{"compound": "Cu2Al2HfSnO8", "space_group": "Imm2", "method": "r2SCAN meta-GGA", "DOS within ~0.4 eV of EF [states/eV per atom]": 0.237, "degree of spin polarisation around EF [%]": -60.98, "largest local spin magnetic moment μ_spin [μB]": 0.199}
{"compound": "orthorhombic silicon(IV) sulfide", "space_group": "Ibam", "method": "PBE+D3(BJ)", "remark": "without LO-TO splitting", "highest optical phonon frequency at Γ [cm⁻¹]": 612, "expt.": "highest zone-centre phonon 630 cm⁻¹ (bulk chain structure of edge-sharing tetrahedra, Raman)"}
{"compound": "thallium gold sulfide TlAu3S2", "space_group": "C2/m", "method": "HSE06@PBE", "calculated lowest direct band-gap energy E_dir [eV]": 1.391}
{"compound": "ordered Cd0.8Zn0.2Se", "space_group": "Imm2", "method": "DFT (PBE)", "mean atomic volume [Å³ per atom]": 28.4}